Relaxed structures from a DFT study of K on Si's site in Si2CN4 (Aea2)

They can include metastable forms and reference structures, such as a clean host or a free molecule. Learned potentials proposed many of the starting structures, and made any amorphous part.

A periodic cell (C12KN48Si23, charge -3), relaxed in r2SCAN with forces of up to 0.25 eV/Å left:
84
Lattice="10.9346 0 0 5.4673 -6.963 -7.2743 5.4673 6.963 -7.2743" pbc="T T T"
C 16.387 0.069 -14.41
C 10.96 -0.59 -13.24
N 10.97 0.106 -12.281
N 13.869 -1.093 -11.987
N 18.881 1.18 -11.975
N 19.146 -1.216 -11.866
C 19.049 -0.013 -11.942
C 13.735 0.097 -11.809
N 13.645 1.28 -11.579
Si 7.665 -4.183 -9.787
Si 11.504 2.861 -9.752
Si 13.175 -4.036 -9.735
Si 15.959 -2.863 -9.729
Si 10.379 -2.761 -9.729
Si 16.932 2.81 -9.747
Si 8.722 4.103 -9.709
Si 14.249 4.215 -9.737
N 16.328 -1.202 -9.459
C 16.415 -0.006 -9.503
C 10.935 0.055 -9.468
N 16.492 1.206 -9.489
N 10.651 -1.117 -9.431
N 11.206 1.23 -9.377
N 17.082 -3.941 -9.261
N 11.653 -3.691 -9.001
N 8.898 -3.224 -9.001
N 14.395 -3.11 -8.988
N 7.523 3.094 -8.973
N 13.005 3.282 -8.984
N 10.255 3.787 -8.977
N 15.757 3.82 -8.988
K 16.283 -5.291 -7.32
Si 11.502 -4.053 -7.32
Si 8.681 -2.948 -7.291
Si 14.224 -2.659 -7.303
N 13.463 -1.106 -7.318
Si 7.682 2.754 -7.289
Si 13.158 2.911 -7.311
Si 10.396 4.185 -7.318
Si 15.943 4.191 -7.314
C 13.513 0.091 -7.195
N 11.129 -5.706 -7.117
N 8.291 -1.265 -7.091
C 8.189 -0.069 -7.074
N 5.462 5.784 -7.102
N 10.714 5.841 -7.111
N 8.095 1.143 -6.997
N 13.545 1.291 -7.028
N 13.023 -3.738 -6.578
N 10.31 -3.073 -6.59
N 6.158 3.108 -6.556
N 11.644 3.277 -6.561
N 8.881 3.793 -6.581
N 14.397 3.862 -6.593
N 7.68 -3.99 -6.53
N 15.637 -2.762 -6.498
Si 7.703 -4.118 -4.905
Si 13.152 -4.114 -4.905
Si 10.419 -2.763 -4.902
Si 4.929 -2.729 -4.886
Si 6.024 2.85 -4.863
Si 11.491 2.891 -4.871
Si 8.756 4.239 -4.913
Si 14.223 4.168 -4.912
C 10.938 0.061 -4.697
N 11.007 1.262 -4.739
N 10.856 -1.143 -4.605
N 5.7 1.236 -4.499
C 5.463 0.05 -4.431
N 5.227 -1.122 -4.279
N 13.082 3.101 -4.239
N 10.265 3.896 -4.188
N 11.633 -3.753 -4.144
N 6.176 -3.716 -4.136
N 3.434 -3.223 -4.087
N 8.914 -3.075 -4.126
N 7.542 3.265 -4.142
N 4.811 3.855 -4.148
C 2.764 -0.056 -2.257
N 2.719 1.142 -2.341
N 8.43 -1.106 -2.176
C 8.246 0.085 -2.219
N 8.067 1.279 -2.193
N 2.811 -1.261 -2.123

A periodic cell (C12KN48Si23, charge -1, atomic moments summing to 1.4 μB), relaxed in r2SCAN with forces of up to 0.17 eV/Å left:
84
Lattice="10.9346 0 0 5.4673 -6.963 -7.2743 5.4673 6.963 -7.2743" pbc="T T T"
C 16.399 0.036 -14.364
C 10.936 -0.514 -13.206
N 10.961 0.273 -12.316
N 13.769 -1.15 -11.942
C 19.044 -0.007 -11.907
C 13.748 0.056 -11.91
N 18.85 1.182 -11.934
N 19.173 -1.209 -11.832
N 13.773 1.262 -11.821
Si 7.67 -4.117 -9.726
Si 13.17 -4.081 -9.731
Si 10.425 -2.782 -9.744
Si 15.865 -2.687 -9.747
Si 11.518 2.827 -9.725
Si 16.949 2.931 -9.732
Si 8.79 4.162 -9.741
Si 14.217 4.199 -9.717
N 16.08 -1.033 -9.49
C 10.972 0.029 -9.458
C 16.331 0.14 -9.499
N 10.757 -1.159 -9.438
N 11.186 1.212 -9.355
N 16.562 1.322 -9.443
N 17.111 -3.63 -9.183
N 11.642 -3.759 -9.003
N 8.929 -3.196 -9.001
N 14.363 -3.103 -8.997
N 13.022 3.214 -8.958
N 7.534 3.252 -8.978
N 10.29 3.791 -8.975
N 15.743 3.904 -8.974
K 16.208 -5.546 -7.746
Si 11.495 -4.104 -7.324
Si 8.719 -2.84 -7.331
Si 14.269 -2.777 -7.295
Si 7.677 2.812 -7.319
Si 13.15 2.857 -7.281
Si 10.401 4.17 -7.304
Si 15.916 4.179 -7.277
N 11.153 -5.742 -7.079
N 8.298 -1.222 -7.087
N 13.829 -1.142 -7.103
C 8.192 -0.021 -7.126
C 13.657 0.046 -7.066
N 8.092 1.181 -7.109
N 13.478 1.237 -6.963
N 5.43 5.775 -7.01
N 10.708 5.815 -7.049
N 7.636 -3.91 -6.564
N 12.996 -3.732 -6.564
N 10.255 -3.16 -6.57
N 6.152 3.095 -6.564
N 8.881 3.794 -6.568
N 14.373 3.832 -6.552
N 15.697 -3.211 -6.54
N 11.633 3.242 -6.54
Si 7.719 -4.132 -4.87
Si 13.155 -4.114 -4.89
Si 4.986 -2.86 -4.933
Si 10.41 -2.754 -4.895
Si 6.008 2.796 -4.874
Si 11.462 2.89 -4.858
Si 8.721 4.194 -4.902
Si 14.209 4.168 -4.875
N 10.79 -1.111 -4.727
C 10.89 0.089 -4.682
N 5.376 -1.212 -4.624
C 5.506 -0.017 -4.599
N 10.972 1.289 -4.576
N 5.638 1.187 -4.504
N 13.036 3.114 -4.168
N 10.255 3.919 -4.168
N 6.215 -3.775 -4.117
N 11.651 -3.679 -4.133
N 3.473 -3.218 -4.118
N 8.911 -3.096 -4.116
N 7.532 3.191 -4.141
N 4.81 3.824 -4.149
N 3.01 -1.149 -2.254
N 8.305 -1.142 -2.182
C 2.722 0.02 -2.22
C 8.208 0.057 -2.204
N 2.413 1.185 -2.124
N 8.141 1.264 -2.142

A periodic cell (C12KN48Si23, charge +1), relaxed in r2SCAN with forces of up to 0.12 eV/Å left:
84
Lattice="10.9346 0 0 5.4673 -6.963 -7.2743 5.4673 6.963 -7.2743" pbc="T T T"
C 16.317 -0.019 -14.483
C 10.667 0.056 -13.595
N 10.485 1.189 -13.268
N 13.752 1.221 -12.253
C 13.722 0.019 -12.061
N 13.71 -1.165 -11.856
C 19.064 -0.027 -11.853
N 18.644 1.107 -11.915
N 19.423 -1.175 -11.732
N 15.74 -3.031 -11.36
N 11.775 3.051 -11.172
Si 13.199 -4.174 -9.781
Si 8.858 4.103 -9.789
Si 7.639 -4.155 -9.699
Si 10.419 -2.774 -9.696
Si 16.975 2.924 -9.674
Si 15.953 -2.757 -9.621
Si 14.27 4.155 -9.592
N 10.608 -1.13 -9.504
Si 11.59 2.759 -9.52
C 10.956 0.01 -9.356
C 16.335 0.114 -9.407
N 16.509 1.317 -9.423
N 16.124 -1.073 -9.333
N 17.115 -3.774 -9.054
N 11.302 1.143 -9.137
N 14.357 -3.179 -8.991
N 7.596 3.237 -8.979
N 8.96 -3.29 -8.923
N 10.319 3.745 -8.923
N 15.824 3.981 -8.897
N 11.813 -3.475 -8.795
N 13.107 3.158 -8.823
Si 13.282 -2.7 -7.773
N 10.836 -5.786 -7.404
Si 8.691 -2.735 -7.334
N 13.278 -1.131 -7.298
Si 7.715 2.899 -7.295
Si 10.453 4.13 -7.251
Si 11.309 -4.214 -7.233
N 8.412 -1.112 -7.163
Si 15.958 4.322 -7.184
C 8.246 0.084 -7.12
C 13.436 0.058 -7.1
Si 13.225 2.862 -7.142
N 8.1 1.269 -7.027
N 10.857 5.763 -7.015
N 13.601 1.215 -6.83
N 5.451 5.878 -6.81
N 12.851 -3.813 -6.536
N 10.1 -3.252 -6.461
N 6.196 3.198 -6.549
N 11.665 3.188 -6.472
N 8.928 3.845 -6.519
N 14.434 3.86 -6.473
N 6.087 -2.995 -6.413
N 7.287 -3.378 -6.281
Si 13.156 -4.184 -4.88
Si 6.038 2.759 -4.902
Si 5.182 -3.005 -4.793
Si 10.42 -2.77 -4.819
Si 11.487 2.908 -4.773
Si 8.759 4.191 -4.844
Si 14.274 4.16 -4.8
Si 7.771 -4.182 -4.703
N 5.388 -1.311 -4.676
N 10.681 -1.103 -4.743
C 5.553 -0.108 -4.714
C 10.866 0.089 -4.669
N 5.707 1.09 -4.699
N 11.014 1.277 -4.495
N 3.589 -3.35 -4.207
N 11.703 -3.639 -4.078
N 7.557 3.13 -4.148
N 13.065 3.153 -4.127
N 4.854 3.7 -4.054
N 8.963 -3.188 -3.988
N 3.119 -1.197 -2.427
C 2.837 -0.024 -2.334
C 8.016 -0.028 -2.188
N 2.525 1.134 -2.198
N 8.288 -1.193 -2.149
N 7.806 1.163 -2.148
K 10.747 0.691 -1.613

A periodic cell (C12KN48Si23, charge +3), relaxed in r2SCAN with forces of up to 0.12 eV/Å left:
84
Lattice="10.9346 0 0 5.4673 -6.963 -7.2743 5.4673 6.963 -7.2743" pbc="T T T"
C 16.437 0.026 -14.298
C 11.781 0.076 -13.713
N 12.387 1.063 -13.301
Si 13.02 2.113 -11.944
N 13.852 -1.356 -11.78
N 18.978 1.295 -11.761
N 19.385 -1.087 -11.607
C 19.16 0.105 -11.643
N 11.588 2.926 -11.381
C 13.711 -0.259 -11.329
N 13.554 0.876 -10.896
Si 14.146 4.055 -9.871
Si 13.181 -4.231 -9.804
Si 10.462 -2.957 -9.773
Si 15.788 -2.639 -9.778
Si 8.82 4.288 -9.783
Si 11.464 2.75 -9.656
Si 16.925 3.018 -9.749
Si 7.642 -4.081 -9.571
N 16.127 -1.011 -9.586
C 16.351 0.186 -9.55
N 16.576 1.366 -9.472
N 11.05 1.055 -9.301
C 10.812 -0.092 -9.123
N 11.675 -3.889 -9.013
N 8.947 -3.177 -8.972
N 14.313 -3.138 -9.045
N 12.995 3.147 -8.955
N 7.528 3.393 -9.038
N 10.279 3.775 -8.973
N 15.692 4.018 -8.999
N 10.526 -1.307 -8.915
N 17.041 -3.441 -8.733
Si 9.381 -2.134 -7.692
N 6.043 -3.468 -7.414
Si 14.2 -2.71 -7.393
Si 7.668 2.964 -7.381
Si 11.541 -4.143 -7.303
Si 13.252 2.927 -7.261
Si 10.472 4.145 -7.287
Si 15.966 4.449 -7.285
N 7.909 1.288 -7.176
K 14.036 -6.737 -7.062
N 13.924 -1.09 -7.062
C 8.112 0.118 -7.116
N 10.841 5.795 -7.078
N 8.289 -1.097 -7.014
C 13.84 0.125 -7.028
N 11.185 -5.745 -6.905
N 13.761 1.326 -6.938
N 5.633 6.097 -6.898
N 15.887 -3.113 -6.745
N 13.104 -3.782 -6.583
N 10.353 -3.06 -6.641
N 6.17 3.326 -6.609
N 8.949 3.778 -6.565
N 11.706 3.197 -6.513
N 14.382 4.088 -6.533
Si 6.002 2.785 -4.981
Si 13.165 -4.024 -4.855
Si 5.105 -2.875 -4.901
Si 10.275 -2.85 -4.933
Si 8.772 4.011 -4.883
C 5.577 -0.061 -4.796
N 5.556 1.149 -4.811
Si 11.538 2.752 -4.842
Si 14.207 4.249 -4.787
N 5.608 -1.276 -4.744
C 10.81 -0.041 -4.654
N 11.225 1.098 -4.664
N 10.372 -1.172 -4.615
N 8.807 -3.532 -4.267
N 11.634 -3.629 -4.171
N 3.521 -3.072 -4.205
N 7.527 3.04 -4.203
N 4.846 3.815 -4.16
N 10.281 3.689 -4.093
N 12.992 3.235 -4.008
N 8.12 -1.284 -2.587
C 8.135 -0.083 -2.523
N 3.118 -1.009 -2.276
N 8.163 1.115 -2.284
C 2.683 0.11 -2.162
N 2.242 1.232 -1.994

A periodic cell (C12KN48Si23, charge -2, atomic moments summing to 0.7 μB), relaxed in r2SCAN with forces of up to 0.15 eV/Å left:
84
Lattice="10.9346 0 0 5.4673 -6.963 -7.2743 5.4673 6.963 -7.2743" pbc="T T T"
C 16.401 0.043 -14.404
C 11.012 -0.571 -13.26
N 11.032 0.142 -12.313
N 13.918 -1.098 -11.983
N 18.919 1.185 -11.984
N 19.162 -1.213 -11.859
C 19.069 -0.01 -11.941
C 13.772 0.093 -11.87
N 13.696 1.29 -11.701
Si 7.672 -4.19 -9.779
Si 13.175 -4.034 -9.727
Si 15.967 -2.871 -9.706
Si 10.392 -2.759 -9.741
Si 16.922 2.802 -9.739
Si 11.492 2.86 -9.74
Si 8.71 4.112 -9.703
Si 14.238 4.216 -9.727
C 16.415 -0.016 -9.496
C 10.943 0.053 -9.477
N 16.49 1.195 -9.487
N 16.331 -1.212 -9.448
N 10.665 -1.121 -9.431
N 11.213 1.227 -9.393
N 17.107 -3.928 -9.183
N 11.647 -3.696 -8.996
N 8.897 -3.201 -9.017
N 14.402 -3.122 -8.973
N 7.512 3.101 -8.969
N 12.995 3.283 -8.986
N 10.242 3.781 -8.979
N 15.745 3.818 -8.99
K 15.987 -5.4 -7.447
Si 11.496 -4.086 -7.328
Si 8.696 -2.873 -7.345
Si 14.224 -2.669 -7.297
N 13.493 -1.109 -7.297
Si 7.677 2.776 -7.287
Si 13.161 2.906 -7.314
Si 10.401 4.168 -7.318
Si 15.939 4.193 -7.311
C 13.539 0.089 -7.189
N 11.149 -5.733 -7.115
N 8.249 -1.259 -7.056
C 8.163 -0.055 -7.063
N 5.487 5.785 -7.111
N 10.724 5.819 -7.098
N 8.086 1.15 -7.004
N 13.566 1.291 -7.038
N 12.997 -3.718 -6.566
N 10.24 -3.167 -6.569
N 6.153 3.101 -6.555
N 11.643 3.252 -6.56
N 8.89 3.787 -6.567
N 14.39 3.865 -6.588
N 7.659 -3.966 -6.548
N 15.66 -2.83 -6.499
Si 13.145 -4.119 -4.898
Si 10.409 -2.787 -4.887
Si 4.91 -2.731 -4.874
Si 6.023 2.847 -4.862
Si 11.494 2.87 -4.877
Si 8.77 4.214 -4.896
Si 14.216 4.166 -4.907
Si 7.676 -4.114 -4.848
N 10.852 -1.168 -4.668
C 10.946 0.037 -4.716
N 11.031 1.238 -4.715
N 5.713 1.228 -4.499
C 5.468 0.043 -4.435
N 5.234 -1.131 -4.287
N 13.069 3.102 -4.222
N 10.277 3.86 -4.161
N 11.617 -3.778 -4.143
N 6.162 -3.717 -4.132
N 3.414 -3.204 -4.087
N 8.888 -3.069 -4.131
N 7.54 3.266 -4.132
N 4.807 3.849 -4.149
N 2.746 1.153 -2.309
N 8.432 -1.102 -2.18
C 2.775 -0.047 -2.237
C 8.242 0.086 -2.22
N 8.075 1.283 -2.18
N 2.809 -1.252 -2.11

A periodic cell (C12KN48Si23, atomic moments summing to 2.1 μB), relaxed in r2SCAN with forces of up to 0.13 eV/Å left:
84
Lattice="10.9346 0 0 5.4673 -6.963 -7.2743 5.4673 6.963 -7.2743" pbc="T T T"
C 16.4 0.033 -14.358
C 10.949 -0.567 -13.181
N 10.968 0.239 -12.291
N 13.762 -1.153 -11.959
C 19.047 0.002 -11.913
C 13.747 0.053 -11.916
N 18.886 1.195 -11.945
N 19.189 -1.2 -11.847
N 13.728 1.258 -11.826
Si 15.848 -2.668 -9.751
Si 7.681 -4.121 -9.727
Si 13.167 -4.079 -9.734
Si 10.426 -2.781 -9.738
Si 11.512 2.832 -9.721
Si 16.96 2.928 -9.743
Si 8.789 4.171 -9.75
Si 14.214 4.203 -9.72
N 16.092 -1.028 -9.477
C 16.343 0.145 -9.486
N 10.754 -1.159 -9.432
C 10.973 0.027 -9.442
N 11.191 1.211 -9.361
N 16.574 1.325 -9.428
N 17.103 -3.628 -9.189
N 11.64 -3.763 -9.003
N 8.925 -3.193 -9
N 14.354 -3.092 -9.003
N 13.021 3.22 -8.966
N 7.537 3.255 -8.981
N 10.283 3.8 -8.982
N 15.747 3.895 -8.975
K 16.18 -5.558 -7.779
Si 11.494 -4.11 -7.323
Si 8.724 -2.831 -7.329
Si 14.26 -2.765 -7.302
Si 7.701 2.813 -7.328
Si 13.134 2.853 -7.292
Si 15.882 4.088 -7.285
Si 10.409 4.172 -7.31
N 11.152 -5.745 -7.075
N 8.285 -1.22 -7.078
N 13.827 -1.133 -7.091
C 8.175 -0.02 -7.12
C 13.672 0.056 -7.059
N 8.067 1.182 -7.106
N 13.517 1.252 -6.964
N 5.436 5.726 -6.962
N 10.715 5.811 -7.038
N 7.629 -3.898 -6.568
N 12.996 -3.729 -6.57
N 10.255 -3.162 -6.57
N 6.171 3.124 -6.558
N 8.891 3.795 -6.568
N 15.692 -3.214 -6.549
N 11.629 3.231 -6.542
N 14.36 3.835 -6.55
Si 7.714 -4.12 -4.871
Si 13.158 -4.101 -4.897
Si 4.99 -2.855 -4.938
Si 10.413 -2.757 -4.898
Si 6.012 2.803 -4.858
Si 11.458 2.878 -4.863
Si 8.73 4.19 -4.903
Si 14.198 4.166 -4.862
N 10.787 -1.116 -4.721
C 10.887 0.083 -4.672
N 5.384 -1.206 -4.649
C 5.507 -0.012 -4.628
N 10.97 1.283 -4.558
N 5.633 1.194 -4.542
N 13.026 3.115 -4.163
N 4.808 3.835 -4.151
N 10.263 3.918 -4.165
N 6.208 -3.779 -4.115
N 11.651 -3.69 -4.139
N 3.471 -3.197 -4.129
N 8.911 -3.092 -4.118
N 7.536 3.195 -4.144
N 3.011 -1.141 -2.25
N 8.333 -1.135 -2.167
C 2.718 0.026 -2.213
C 8.217 0.063 -2.202
N 2.393 1.187 -2.106
N 8.147 1.27 -2.142

A periodic cell (C12KN48Si23, charge +2, atomic moments summing to 0.7 μB), relaxed in r2SCAN with forces of up to 0.14 eV/Å left:
84
Lattice="10.9346 0 0 5.4673 -6.963 -7.2743 5.4673 6.963 -7.2743" pbc="T T T"
C 16.462 0.017 -14.309
C 11.795 0.043 -13.714
N 12.373 1.041 -13.299
Si 13.002 2.13 -11.962
N 13.829 -1.334 -11.791
N 18.952 1.284 -11.779
N 19.389 -1.095 -11.663
C 19.143 0.092 -11.693
N 11.57 2.925 -11.387
C 13.708 -0.238 -11.336
N 13.559 0.902 -10.911
Si 14.133 4.048 -9.862
Si 13.186 -4.21 -9.792
Si 10.451 -2.96 -9.78
Si 8.814 4.283 -9.786
Si 15.83 -2.675 -9.742
Si 11.455 2.747 -9.668
Si 16.916 3.002 -9.739
Si 7.597 -4.065 -9.569
N 16.068 -1.002 -9.607
C 16.326 0.181 -9.547
N 16.575 1.36 -9.452
N 11.046 1.052 -9.312
C 10.81 -0.096 -9.133
N 11.668 -3.88 -9.014
N 8.934 -3.166 -8.993
N 14.321 -3.147 -9.029
N 12.981 3.134 -8.957
N 7.516 3.403 -9.033
N 10.266 3.755 -8.971
N 15.68 4.004 -8.997
N 10.526 -1.31 -8.924
N 17.055 -3.484 -8.785
Si 9.361 -2.139 -7.7
N 6.145 -3.424 -7.363
Si 14.245 -2.749 -7.357
Si 7.67 2.982 -7.377
Si 11.528 -4.14 -7.304
Si 13.245 2.903 -7.267
Si 10.475 4.143 -7.291
Si 15.953 4.428 -7.286
N 7.94 1.313 -7.17
K 14.376 -6.364 -7.062
N 13.88 -1.115 -7.072
C 8.139 0.142 -7.108
N 10.866 5.785 -7.083
N 8.317 -1.067 -6.998
C 13.812 0.097 -7.038
N 11.185 -5.751 -6.922
N 13.742 1.304 -6.948
N 5.658 6.058 -6.907
N 15.834 -3.184 -6.688
N 13.072 -3.781 -6.573
N 10.323 -3.077 -6.642
N 6.163 3.311 -6.609
N 8.947 3.808 -6.562
N 11.697 3.178 -6.52
N 14.379 4.058 -6.54
Si 6.005 2.776 -4.975
Si 13.144 -4.027 -4.853
Si 5.071 -2.887 -4.942
Si 10.261 -2.857 -4.936
Si 8.775 4.03 -4.875
C 5.572 -0.072 -4.766
N 5.572 1.143 -4.791
Si 11.525 2.756 -4.844
Si 14.199 4.229 -4.802
N 5.581 -1.282 -4.693
N 11.198 1.099 -4.651
N 10.381 -1.183 -4.605
C 10.801 -0.045 -4.644
N 8.789 -3.515 -4.262
N 11.611 -3.645 -4.163
N 3.498 -3.081 -4.199
N 7.528 3.055 -4.196
N 4.844 3.816 -4.171
N 10.281 3.706 -4.094
N 12.989 3.224 -4.027
N 8.123 -1.287 -2.548
C 8.119 -0.085 -2.494
N 3.144 -1.019 -2.275
N 8.132 1.117 -2.29
C 2.73 0.113 -2.169
N 2.321 1.241 -2.008

A periodic cell (C12KN48Si23, charge +1), relaxed in r2SCAN with forces of up to 0.20 eV/Å left:
84
Lattice="10.9346 0 0 5.4673 -6.963 -7.2743 5.4673 6.963 -7.2743" pbc="T T T"
C 16.442 0.009 -14.294
K 10.687 1.029 -12.865
N 19.038 1.26 -11.99
C 13.696 0.048 -11.883
C 19.015 0.056 -11.873
N 13.325 1.204 -11.904
N 14.031 -1.113 -11.829
N 19.087 -1.141 -11.737
N 10.219 -2.991 -11.34
N 17.043 3.052 -11.333
Si 7.787 -4.354 -9.732
Si 13.07 -4.142 -9.691
Si 16.908 2.61 -9.659
Si 11.465 2.867 -9.662
Si 14.21 4.132 -9.684
Si 15.893 -3.081 -9.613
Si 10.325 -2.754 -9.638
N 11.137 1.203 -9.554
Si 8.679 4.058 -9.6
C 16.567 -0.307 -9.373
C 10.884 0.034 -9.404
N 16.608 0.908 -9.448
N 16.548 -1.528 -9.26
N 10.626 -1.136 -9.243
N 17.023 -4.474 -9.133
N 11.566 -3.736 -8.929
N 14.352 -3.283 -8.898
N 8.794 -3.195 -8.934
N 7.488 3.021 -8.896
N 12.967 3.235 -8.908
N 10.218 3.747 -8.881
N 15.708 3.658 -8.939
N 16.482 -5.581 -8.549
N 16.311 6.088 -7.614
Si 15.902 4.356 -7.377
Si 11.438 -4.125 -7.261
Si 8.624 -2.794 -7.262
Si 14.209 -2.728 -7.255
N 13.863 -1.059 -7.257
Si 7.622 2.846 -7.184
Si 13.203 2.932 -7.233
Si 10.409 4.144 -7.223
C 13.767 0.135 -7.109
N 11.223 -5.772 -6.976
N 8.343 -1.141 -7.015
N 10.748 5.789 -7.005
C 8.068 0.031 -6.927
N 13.686 1.334 -6.935
N 7.791 1.203 -6.779
N 7.495 -3.782 -6.508
N 12.899 -3.598 -6.48
N 10.157 -3.235 -6.504
N 11.664 3.21 -6.482
N 6.157 3.473 -6.486
N 8.904 3.768 -6.469
N 14.381 4.04 -6.534
N 15.578 -3.178 -6.379
Si 7.606 -4.062 -4.848
Si 13.112 -4.062 -4.828
Si 10.381 -2.896 -4.808
Si 4.885 -2.687 -4.796
Si 11.496 2.758 -4.831
Si 5.946 2.989 -4.839
Si 8.769 4.168 -4.793
Si 14.155 4.243 -4.818
C 11.007 -0.089 -4.652
N 5.507 1.362 -4.668
N 10.857 -1.287 -4.609
C 5.367 0.162 -4.62
N 11.176 1.105 -4.641
N 5.212 -1.036 -4.526
N 8.873 -3.21 -4.06
N 13.019 3.139 -4.091
N 7.468 3.295 -4.067
N 6.124 -3.663 -4.045
N 3.374 -3.131 -4.01
N 10.249 3.672 -4.043
N 2.976 1.074 -2.306
N 7.843 1.154 -2.263
N 8.475 -1.175 -2.182
C 2.881 -0.123 -2.15
C 8.153 -0.012 -2.248
N 2.793 -1.305 -1.933
C 11.03 0.202 -0.93

A periodic cell (C12KN48Si23, charge +1, atomic moments summing to 1.4 μB), relaxed in r2SCAN with forces of up to 0.34 eV/Å left:
84
Lattice="10.9346 0 0 5.4673 -6.963 -7.2743 5.4673 6.963 -7.2743" pbc="T T T"
C 16.444 0.015 -14.305
K 10.675 1.004 -12.783
N 19.02 1.247 -11.97
C 13.708 0.039 -11.868
C 18.995 0.043 -11.864
N 13.331 1.192 -11.894
N 14.042 -1.123 -11.804
N 19.069 -1.156 -11.736
N 10.22 -2.991 -11.344
N 17.048 3.064 -11.34
Si 7.813 -4.353 -9.732
Si 13.068 -4.136 -9.688
Si 16.917 2.622 -9.669
Si 11.466 2.873 -9.67
Si 14.209 4.139 -9.687
Si 15.875 -3.04 -9.616
Si 10.331 -2.749 -9.64
N 11.131 1.21 -9.566
Si 8.687 4.048 -9.612
N 16.598 0.928 -9.452
C 16.563 -0.285 -9.383
C 10.878 0.041 -9.409
N 16.549 -1.506 -9.275
N 10.617 -1.127 -9.25
N 17.017 -4.462 -9.098
N 11.567 -3.727 -8.932
N 14.348 -3.269 -8.904
N 8.801 -3.195 -8.93
N 7.493 3.019 -8.898
N 12.969 3.235 -8.912
N 10.221 3.748 -8.883
N 15.712 3.669 -8.946
N 16.452 -5.553 -8.561
N 16.312 6.099 -7.654
Si 15.896 4.321 -7.374
Si 11.443 -4.112 -7.258
Si 8.648 -2.796 -7.254
N 13.847 -1.067 -7.261
Si 14.215 -2.739 -7.245
Si 7.631 2.837 -7.187
Si 13.199 2.92 -7.237
Si 10.412 4.153 -7.225
C 13.759 0.127 -7.113
N 11.214 -5.765 -6.989
N 8.318 -1.153 -7.012
N 10.755 5.792 -7.015
C 8.057 0.022 -6.925
N 13.681 1.328 -6.937
N 7.791 1.197 -6.782
N 7.523 -3.829 -6.513
N 12.915 -3.626 -6.486
N 10.172 -3.216 -6.509
N 11.664 3.211 -6.482
N 6.162 3.472 -6.486
N 8.907 3.768 -6.469
N 14.381 4.033 -6.533
N 15.618 -3.14 -6.414
Si 7.618 -4.078 -4.836
Si 13.115 -4.067 -4.838
Si 10.384 -2.888 -4.821
Si 4.887 -2.687 -4.821
Si 11.495 2.755 -4.835
Si 5.947 2.982 -4.838
Si 8.77 4.162 -4.794
Si 14.151 4.237 -4.814
N 5.495 1.362 -4.666
N 10.844 -1.279 -4.579
C 11.002 -0.085 -4.634
C 5.361 0.16 -4.613
N 11.175 1.11 -4.623
N 5.211 -1.037 -4.51
N 6.13 -3.664 -4.057
N 8.878 -3.21 -4.061
N 13.018 3.128 -4.084
N 7.468 3.289 -4.068
N 3.384 -3.145 -4.019
N 10.252 3.667 -4.038
N 2.958 1.067 -2.298
N 7.842 1.158 -2.264
N 8.473 -1.171 -2.178
C 2.876 -0.132 -2.154
C 8.148 -0.008 -2.248
N 2.791 -1.315 -1.945
C 11.038 0.223 -0.923

A periodic cell (C12KN48Si23, atomic moments summing to 2.1 μB), relaxed in r2SCAN with forces of up to 0.13 eV/Å left:
84
Lattice="10.9346 0 0 5.4673 -6.963 -7.2743 5.4673 6.963 -7.2743" pbc="T T T"
C 16.406 0.03 -14.331
C 10.927 -0.497 -13.209
N 10.945 0.378 -12.385
N 13.752 -1.15 -11.962
C 19.06 -0.005 -11.884
C 13.721 0.053 -11.893
N 18.867 1.184 -11.895
N 19.235 -1.202 -11.836
N 13.678 1.256 -11.778
Si 7.67 -4.085 -9.684
Si 13.173 -4.09 -9.724
Si 10.444 -2.785 -9.729
Si 15.847 -2.643 -9.735
Si 11.506 2.842 -9.708
Si 16.973 2.941 -9.72
Si 8.8 4.208 -9.739
Si 14.21 4.187 -9.7
N 10.8 -1.16 -9.461
N 15.98 -0.976 -9.515
C 10.968 0.035 -9.46
C 16.326 0.172 -9.476
N 11.132 1.227 -9.374
N 16.648 1.33 -9.373
N 17.128 -3.528 -9.134
N 11.651 -3.77 -8.985
N 8.948 -3.179 -8.982
N 14.361 -3.113 -8.985
N 7.543 3.311 -8.964
N 10.293 3.826 -8.965
N 15.744 3.891 -8.952
N 13.02 3.197 -8.947
K 16.159 -5.579 -7.897
Si 11.487 -4.116 -7.306
Si 8.74 -2.81 -7.314
Si 14.249 -2.797 -7.29
Si 7.716 2.838 -7.322
Si 13.138 2.827 -7.274
Si 15.882 4.084 -7.261
Si 10.43 4.171 -7.288
N 11.087 -5.737 -7.056
N 8.308 -1.195 -7.063
C 8.201 0.005 -7.121
N 8.099 1.207 -7.126
N 13.826 -1.168 -7.05
C 13.678 0.023 -7.041
N 13.53 1.222 -6.966
N 10.79 5.798 -7.002
N 5.413 5.726 -6.939
N 7.66 -3.885 -6.55
N 12.999 -3.766 -6.551
N 10.271 -3.14 -6.552
N 8.906 3.811 -6.553
N 15.679 -3.278 -6.532
N 6.187 3.134 -6.546
N 11.633 3.2 -6.521
N 14.363 3.808 -6.527
Si 7.715 -4.113 -4.856
Si 13.158 -4.114 -4.87
Si 4.988 -2.86 -4.925
Si 10.418 -2.753 -4.876
Si 6.031 2.802 -4.851
Si 8.741 4.198 -4.888
Si 11.462 2.877 -4.833
Si 14.209 4.153 -4.841
N 5.354 -1.202 -4.707
N 10.781 -1.112 -4.679
C 5.517 -0.014 -4.655
C 10.889 0.086 -4.625
N 5.681 1.184 -4.545
N 10.979 1.286 -4.498
N 6.218 -3.745 -4.095
N 11.653 -3.689 -4.119
N 3.475 -3.198 -4.114
N 8.92 -3.103 -4.097
N 13.026 3.125 -4.13
N 7.549 3.198 -4.131
N 4.82 3.817 -4.137
N 10.271 3.929 -4.149
N 3.05 -1.092 -2.281
N 8.305 -1.154 -2.155
C 8.198 0.045 -2.196
C 2.715 0.063 -2.201
N 2.348 1.211 -2.059
N 8.139 1.252 -2.142
